Crystal	Symmetry	Case	Functional	Remark	Result	experiment
tetragonal TaN	I4$_{1}$md	-	PET-MAD-S 1.6 (machine-learned potential)	-	volume 11 Å³/atom	TaN (P6/mmm): volume 11.31 Å³/atom (diffraction)
Sn2Si5C6Ge	R3m	B substituting for C (site 4 of 6), 1 in 18	BEEF-vdW	doubtful: it includes the strain energy of another functional's geometry	substitution energy -0.6 eV	-
monoclinic RhPoBr	C2/m	-	rVV10	doubtful: the gap is so narrow that the bands may be inverted	electron effective mass 0.31 m_e	-
rhombohedral RuTlF$_{6}$	R$\bar{3}$m	-	optPBE-vdW	-	electron effective mass 1.98 m_e	-
monoclinic ordered ZrW$_{0.5}$Mo$_{0.5}$C$_{2}$	P2/m	neutral zirconium-on-molybdenum antisite defect, 32-atom cell	HSE06 hybrid DFT	-	density of states within about 0.4 eV of the Fermi level 0.246 states/eV per atom	-
Cu3Au-type TiIr$_{3}$	-	substitutional lanthanum impurity at the titanium site, 1 in 8	PBEsol+DMFT	-	largest lasting moment of a d shell in the paramagnet 0.051 μB; largest instantaneous moment of a d shell 1.565 μB	-
tetragonal MoRu$_{4}$Al$_{3}$	I4/mmm	substitutional iridium impurity at the ruthenium site, 1 in 16	HSE06 hybrid DFT	doubtful	density of states within about 0.4 eV of the Fermi level 0.217 states/eV per atom	-
Sr2AsI	R-3m	(11-20) surface, 9.1 Å film	r2SCAN meta-GGA	-	ionization potential 3.6 eV	-
Ti$_{2}$CO	-	film, in (110) orientation,, about 8 Å thick, with Ni for the outermost Ti	GGA-PBEsol	-	work function 5.3 eV	-
tetragonal Sr$_{2}$Pd$_{2}$Ag	P4/mbm	substitutional platinum impurity at the palladium site, 1 in 12	r2SCAN+rVV10	-	density of states within about 0.4 eV of the Fermi level 0.421 states/eV per atom	-
monoclinic ordered BaMgSi$_{0.25}$Ge$_{0.75}$	Pm	-	GGA-PBEsol	-	volume 27 Å³/atom	-
hexagonal Mg$_{3}$RuPd$_{2}$Sn$_{3}$	P$\bar{6}$2m	(10$\bar{1}$0)-oriented surface, 19.7 Å film	vdW-DF2	doubtful	density of states within about 0.2 eV of the Fermi level 0.479 states/eV per atom	-